Simulation summary

Formula & Symmetry & System & measured & Theory & Remark & Result \\
\hline
orthorhombic Ta$_2$WMo$_2$ & Fmmm & - & - & GGA-PBEsol & - & length of lattice vector a 3.166 Å; b lattice parameter 4.565 Å; cell length c 22.43 Å; density 15.11 g/cm³; mean nearest-neighbour distance 2.711 Å; minimum nearest-neighbour distance 2.684 Å \\
AsN & Cmc21 & - & - & HSE06@PBE & - & calculated smallest valence-to-conduction band gap at the same k-point 2.613 eV \\
orthorhombic PdZnAl$_6$ & Pmmm & Au at the Pd position, 16.7% Au & - & GGA-PBEsol & - & length of lattice vector a 2.833 Å; b lattice parameter 5.664 Å; cell length c 7.719 Å; mean distance between the dopant and its 12 nearest neighbours 2.770 Å; change in average atomic volume 0.464 % \\
monoclinic InGa$_2$Al$_2$P$_5$ & Cm & - & - & MACE-MPA-0 (machine-learned potential) & - & bulk modulus K 85 GPa \\
Ti2TaGe3 & P2/c & - & - & GGA-PBEsol & - & mean Ta–neighbor distance (10 nearest neighbors) 2.802 Å \\
tetragonal BaCoNiAs$_2$ & I$\bar{4}$m2 & (100)-oriented surface, 7.9 Å film & - & GGA-PBEsol & - & surface energy 0.8 J m⁻² \\
orthorhombic RbCuBr$_3$ & Pbcn & - & - & LDA & not the ground state & total magnetic moment per atom 0.0 Bohr magnetons per atom \\
Cu$_2$WP$_2$Cl$_2$ & - & neutral missing P atom in a sheet, 28-atom cell & - & r²SCAN & - & calculated widest DOS gap near the Fermi level E$_F$ 0.382 eV; calculated E$_{LUMO}$ − E$_{HOMO}$ 0.382 eV \\
Na2CdSnS4 & I-42m & (001) surface, 16.4 Å film & - & GGA-PBEsol & - & conduction band minimum below the vacuum level 5.6 eV \\
tetragonal FeCoNi & I4mm & (100)-oriented surface, 4.9 Å film & - & GGA-PBEsol & - & surface energy 2.8 J m⁻² \\
rhombohedral In$_2$O$_3$ & - & (0001)-oriented surface, 4.8 Å film & - & GGA-PBEsol & - & surface energy 1.3 J m⁻² \\
CsCl-type CsAu & - & (110)-oriented surface, 9.3 Å film & - & GGA-PBE & - & mean nearest-neighbour distance 3.740 Å; height difference between the highest and lowest nuclei in the film 6.116 Å; minimum nearest-neighbour distance 3.722 Å \\
rhombohedral Ti$_2$NbTa$_2$C$_5$ & R3m & - & - & GGA-PBEsol & - & electronic density of states near the Fermi level (within about 0.4 eV) 0.309 states/eV per atom \\
hexagonal CdS & P6$_3$mc & I at the S position (site 2 of 4), 1 in 24 & - & GGA-PBE & - & substitution energy 1.0 eV \\
GaP & - & (110)-oriented surface, 7.7 Å film & ionisation energy 6.01 eV ((110) face) & GGA-PBE & - & IP 5.4 eV \\
trigonal Mg$_7$ZnS$_8$ & P3m1 & - & - & MACE-MPA-0 (machine-learned potential) & - & atomic volume 23 Å³ per atom \\
trigonal Cd$_4$Zn$_2$S$_3$Se$_3$ & P3m1 & I at the S position (site 2 of 3), 1 in 9 & - & GGA-PBEsol & - & substitution energy 1.3 eV \\
trigonal PtTe$_2$ & P$\bar{3}$m1 & - & - & GGA-PBE & doubtful & electronic density of states near the Fermi level (within about 0.4 eV) 0.376 states/eV per atom \\
spinel Ge$_3$N$_4$ & - & - & - & HSE06@PBE & - & calculated VBM–CBM gap 3.1 eV \\
rhombohedral GaS & R$\bar{3}$m & 2D sheet, 3 layers & - & HSE06@PBE & - & conduction band minimum below the vacuum level 3.5 eV \\
M'-YTaO$_4$ & P2/c & neutral missing Ta atom, 24-atom cell & - & GGA-PBE & doubtful & largest local magnetic moment (spin contribution) 0.639 μB \\
triclinic InGaAs$_2$ & P1 & neutral missing As atom (site 2 of 6), 24-atom cell, from the pure elements & - & MACE-MPA-0+D3(BJ) (machine-learned potential) & - & E$_{form}$ 2.2 eV \\
orthorhombic YInSc$_4$N$_6$ & Cmmm & neutral missing N atom (site 2 of 4), 24-atom cell & - & LDA & - & average outward movement of the atoms coordinating the defect site 0.024 Å; maximum displacement of a host atom from its unrelaxed position 0.100 Å \\
tetragonal gamma-LiAlO$_2$ & - & neutral Al self-interstitial, 32-atom cell & - & GGA-PBE & - & calculated widest DOS gap near the Fermi level E$_F$ 2.533 eV; calculated E$_{LUMO}$ − E$_{HOMO}$ 0.000 eV \\